Simulation summary

formula	space group	system	method	remark	result	observed
Al4Se3S	P3m1	-	LDA	without LO-TO splitting	maximum zone-center phonon frequency (no LO-TO splitting) 473 cm⁻¹	-
NbWSrKO6	F-43m	-	PBE	-	average DOS within approximately ±0.2 eV of the Fermi level 0.244 states/eV per atom	-
TaSi5Ge6	P-4m2	pressurized to 2 GPa	PBEsol	-	average DOS within approximately ±0.4 eV of the Fermi level 0.323 states/eV per atom	-
Ga7P4As2Sb	Cm	-	SevenNet-l3i5 (machine-learned potential)	-	mean atomic volume 22.7 Å^3/atom	-
CSiO4	P21	-	SCAN	-	direction-averaged hole mass m_h (harmonic mean) 2.551 m₀	-
dibismuth tetroxide	P42/mnm	pressurized to 4 GPa	LAK	-	mean atomic volume 15.4 Å^3/atom	BiO2 (P21/m) at ambient pressure: volume = 23.80 Å³/atom (298 K, diffraction)
ordered CdZr0.5Ti0.5O2S	I4mm	-	r2SCAN	-	direction-averaged hole mass m_h (harmonic mean) 1.043 m₀	-
Pb3Sn3Si2	P3m1	+2% strain along the [1-100] axis, no transverse cell relaxation	HSE06	doubtful: the step to a band edge, which was taken from another method's bands, may not hold here	computed VBM–CBM gap 0.00 eV	-
Sn2Fe5MnGe2	Cm	+1% axial strain in the [100] direction	PBE	-	lattice parameter along the a axis 9.081 Å; unit-cell edge length b 5.147 Å; cell length c 7.079 Å; density 7.944 g/cm3; mean nearest-neighbor separation 2.538 Å; min. Sn–1NN distance 2.583 Å	-
Sn2Ag3Pd3	Pmm2	-	PET-OMat-S (machine-learned potential)	without LO-TO splitting	maximum zone-center phonon frequency (no LO-TO splitting) 172 cm⁻¹	-
cesium metaniobate	R3m	-	PBE	doubtful	direction-averaged hole mass m_h (harmonic mean) 2.439 m₀	-
Fe2CoNi	P3m1	-	EAM (force field)	-	bulk elastic modulus 138 GPa	-
ordered Ge0.75Si0.25	P63mc	-	PBE	doubtful: the gap is so narrow that the bands may be crossed or inverted	computed lowest direct bandgap 0.081 eV	-
AlGa2As3	P3m1	-1.5% (0001) biaxial strain	PBEsol	-	strain perpendicular to the (0001) plane 0.790 %	-
fcc titanium	-	-	PBE	-	average DOS within approximately ±0.2 eV of the Fermi level 1.718 states/eV per atom; ⟨v_F⟩ 3.392 10⁵ m/s	-
murdochite-type MnNi6O8	-	-	PBE	not the ground state; without LO-TO splitting	maximum zone-center phonon frequency (no LO-TO splitting) 561 cm⁻¹	-
alpha-disodium disulfide	P-62m	+2% (0001) biaxial strain	LDA	-	average electron effective mass 0.36 m₀	-
alpha-bismuth iron oxide	-	-3% (10-10) biaxial strain	PBE	not the ground state	computed VBM–CBM gap 0.00 eV	-
FeTe	Cmme	-1.2% biaxial strain in the (001) plane	rev-vdW-DF2	-	net spin moment 0.00 Bohr magnetons per atom	-
Ba3Cd2As4	C2/m	-3.6% uniaxial strain along [010]	PBE	-	longest Cd bond length in the first coordination shell 2.876 Å; average lateral strain 1.081 %	-
ordered PbHf0.5Ti0.5O3	Amm2	-	PBE0	-	computed VBM–CBM gap 4.33 eV	-
Cs2FeCdGe6N6	Fm-3m	-	MACE-MPA-0 (machine-learned potential)	without LO-TO splitting	maximum zone-center phonon frequency (no LO-TO splitting) 960 cm⁻¹	-
WMoS4	C2/m	at 3 GPa	r²SCAN+rVV10	doubtful	average electron effective mass 0.51 m₀	-
ordered W0.5Mo0.5Te2	P-6m2	-1.6% (0001) biaxial strain	rev-vdW-DF2	-	strain perpendicular to the (0001) plane 0.815 %	-
BiZnK4As	R3m	+1% (10-10) biaxial strain	HSE06@PBE	-	computed lowest direct bandgap 0.935 eV	-
CrZnK2F7	Imma	-	PBE+U	-	net spin moment 0.27 Bohr magnetons per atom	-
ordered SrZr0.5Ti0.5O3	I4/m	pressurized to 1.5 GPa	PBEsol	-	relative volume change -0.877 %	-
Al3PAs2	Imm2	-	SevenNet-l3i5 (machine-learned potential)	-	lowest optical phonon frequency at Γ (imaginary shown as negative) 95.73 cm⁻¹	-
AlGaNP	Pmm2	+0.5% axial strain in the [100] direction	PBE	-	lattice parameter along the a axis 3.527 Å; unit-cell edge length b 3.573 Å; cell length c 4.934 Å; density 3.783 g/cm3; mean nearest-neighbor separation 2.087 Å; min. N–1NN distance 1.980 Å	-
In3PAs2	I-4m2	-	PBE	-	bulk elastic modulus 53 GPa	-
CoMo	P4/mmm	-	LDA	doubtful: it includes the strain energy of another functional's geometry	ΔE_f 0.16 eV/atom	-
Ni2Co5SiGe3	P-6m2	pressurized to 3 GPa	PBEsol	-	lattice parameter along the a axis 3.868 Å; cell length c 9.700 Å; density 8.693 g/cm3; mean nearest-neighbor separation 2.292 Å; min. Si–1NN distance 2.233 Å; longest Si bond length in the first coordination shell 2.531 Å	-